formula, space group, case, method, bulk modulus K [GPa], observed
N₃Sc₄Se, "Pm3̄m, No. 221", -, PBEsol, 162, -
tetragonal zirconium dihydride, -, -, PBEsol, 141, "bulk modulus = 119 GPa (body-centred tetragonal, powder, synchrotron X-ray diffraction in diamond anvil cell)"
γ-VH2, Fm-3m, -, LDA, 201, -
AgI, Fm-3m, -, PBEsol, 47, "bulk modulus = 26 GPa (B1, 298 K, high-pressure phase, extrapolated to zero pressure, Birch-Murnaghan fit with K0' assumed 5.4, high-pressure X-ray diffraction)"
B2 CoGa, -, lattice parameters set to CoAl values, r2SCAN, 214, -
tungsten, -, -, PET-OMAD-S (machine-learned potential), 295, bulk modulus = 323.2 GPa (bcc)
orthorhombic PtSi, Pnma, -, PBEsol, 197, -
rock-salt NaF, Fm-3m, -, PBEsol, 50, bulk modulus = 46.5 GPa (ultrasonic)
HfN₄Nb₃, "P6̄m2, No. 187", -, PBEsol, 324, -
Hf2RuC, P63/mmc, -, PBEsol, 202, -
strontium disilicide, "P3̄m1, No. 164", -, PBEsol, 59, "SrSi2 (SrSi2 type, P4332): bulk modulus = 50.3 GPa"
AlBP₂, "P3m1, No. 156", biaxially strained by +0.5% in the (112̄0) plane, PBEsol, 105, -
C₄MoSi₃, "P3m1, No. 156", -, PET-OMAD-S (machine-learned potential), 213, -
AsGaIn₂P₂, "I4̄m2, No. 119", -, PBEsol, 67, -
B1 lithium bromide, -, -, PBEsol, 29, "bulk modulus = 23.8 GPa (rocksalt, 293 K)"
HfN₄NbV₂, "P6̄m2, No. 187", -, PBEsol, 317, -
NaSe₂Y, "R3̄m, No. 166", -, PBEsol, 41, -
YScInN3, P3m1, -, PET-OMAD-S (machine-learned potential), 177, -
antifluorite lithium sulfide, -, biaxially strained by +1.5% in the (110) plane, PBEsol, 39, unstrained Li2S (Fm-3m): bulk modulus = 52 GPa
lithium cyanamide, "I4/mmm, No. 139", biaxially strained by +1.5% in the (001) plane, PBEsol, 48, -
brucite H₂MgO₂, "P3̄m1, No. 164", "+2.4% shear, axes [112̄0] and [11̄00]", PBE+D3(BJ), 56, unstrained H2MgO2 (P-3m1): bulk modulus = 42 GPa (quasi-hydrostatic compression)
Ti4CN3, Pm-3m, -, PBEsol, 293, -
AlB₂N₃, "I4̄m2, No. 119", -, PBEsol, 302, -
Be₅Pt, "F4̄3m, No. 216", -, PET-OMAD-S (machine-learned potential), 166, -
platinum(II) sulfide, "P4₂/mmc, No. 131", 10 GPa, PBEsol, 193, -
geikielite (magnesium titanate), -, -, PBEsol, 175, "bulk modulus = 161 GPa (single crystal, high-pressure single-crystal X-ray diffraction)"
F₄KNa₃, "Pm3̄m, No. 221", -, PBE, 39, -
NiSbTi, "F4̄3m, No. 216", -, PET-OMAD-S (machine-learned potential), 127, -
zinc-blende CdTe, F-43m, -, PBEsol, 42, bulk modulus = 42.4 GPa (zincblende)
Ru₂TaTi, "P4/mmm, No. 123", -, SevenNet-l3i5 (machine-learned potential), 258, -
zinc oxide, -, uniaxially strained by +1.5% along [0001], PBEsol, 143, "unstrained ZnO (zincite, P63mc): bulk modulus = 138.9 GPa (polycrystal, 298 K, isothermal, 99% dense, ultrasonic interferometry)"
sodium chloride, -, -, PBE, 24, "bulk modulus = 25.2 GPa (single crystal, adiabatic, ultrasonic)"